DFT results

compound & space group & system & functional & computed band gap E$_{g}$ [eV] & experimental value \\
\hline
RbI & Fm-3m & on the lattice of KI & GW (G₀W₀@PBE) & 6.35 & unstrained RbI (Fm-3m): optical gap 5.7 eV (lowest absorption peak) \\